AuCd-type MoPt
functional: optB86b-vdW
cell volume per atom: 15.2 Å^3/atom

monoclinic CeMoO4Cl in Pc
functional: SCAN
cell volume per atom: 15.6 Å^3/atom
experimental value: volume = 15.71 Å³/atom (297 K, diffraction)

sillenite Bi12TiO20
functional: r2SCAN+rVV10
cell volume per atom: 15.8 Å^3/atom
experimental value: volume = 16.09 Å³/atom (293 K, diffraction)

B20 PtAl in P213
functional: hybrid DFT (HSE06)
cell volume per atom: 14.4 Å^3/atom

monoclinic Ba(N3)2 in P21/m
functional: DFT (r2SCAN)
cell volume per atom: 16.2 Å^3/atom

hexagonal ZnS
functional: vdW-DF2
cell volume per atom: 21.7 Å^3/atom
experimental value: volume = 19.81 Å³/atom (diffraction)

orthorhombic RbCu2VS4 in Ama2
functional: hybrid DFT (HSE06)
cell volume per atom: 23.8 Å^3/atom
experimental value: volume = 22.71 Å³/atom (293 K, diffraction)

δ-Y2S3
functional: HSEsol
cell volume per atom: 23.1 Å^3/atom
experimental value: volume = 23.57 Å³/atom (293 K, diffraction)

type-I clathrate Ba4Cu3Ge20
functional: revPBE
cell volume per atom: 23.9 Å^3/atom
experimental value: volume = 22.53 Å³/atom (diffraction)

hexagonal Zn2Mo3O8 in P63mc
functional: DFT-PBE
cell volume per atom: 11.3 Å^3/atom
experimental value: volume = 11.00 Å³/atom (18 K, diffraction)

hexagonal La5Ge3 in P63/mcm
functional: rVV10
cell volume per atom: 31.1 Å^3/atom

orthorhombic Cr2SiO4 in Fddd
functional: SCAN
cell volume per atom: 10.8 Å^3/atom
experimental value: volume = 10.89 Å³/atom (diffraction)

orthorhombic Pb4V2O4(Se2O5)(SeO3)4 in Fdd2
functional: AM05
cell volume per atom: 16.0 Å^3/atom
experimental value: volume = 15.07 Å³/atom (296 K, diffraction)

cubic YPtSb in F-43m
functional: RPBE
cell volume per atom: 24.7 Å^3/atom
experimental value: volume = 23.05 Å³/atom (diffraction)

LuSi in Cmcm
functional: DFT-PBEsol
cell volume per atom: 19.4 Å^3/atom

NdAlGe in I41md
functional: BLYP
cell volume per atom: 23.6 Å^3/atom

chalcopyrite AgFeSe2 in I-42d
functional: vdW-DF2
cell volume per atom: 26.6 Å^3/atom

Pb3BiV3O12 in Cc
functional: r2SCAN+rVV10
cell volume per atom: 16.1 Å^3/atom

tetragonal Mn7SiO12 in I41/acd
functional: rev-vdW-DF2
cell volume per atom: 10.4 Å^3/atom
experimental value: volume = 10.38 Å³/atom (diffraction)

cubic ScNi2 in Fd-3m
functional: rev-vdW-DF2
cell volume per atom: 13.5 Å^3/atom
experimental value: volume = 13.84 Å³/atom (diffraction)

hexagonal EuAuSb in P63/mmc
functional: RPBE
cell volume per atom: 28.4 Å^3/atom
experimental value: volume = 26.70 Å³/atom (diffraction)

orthorhombic Cs2HgSn3S8 in P212121
functional: DFT (r2SCAN)
cell volume per atom: 32.1 Å^3/atom
experimental value: volume = 30.25 Å³/atom (293 K, diffraction)

triclinic Tl4Ta2S11 in P-1
functional: revTPSS
cell volume per atom: 26.5 Å^3/atom
experimental value: volume = 25.74 Å³/atom (diffraction)

TlAgTe2 in I-4m2
functional: AM05
cell volume per atom: 28.3 Å^3/atom
experimental value: volume = 29.23 Å³/atom (diffraction)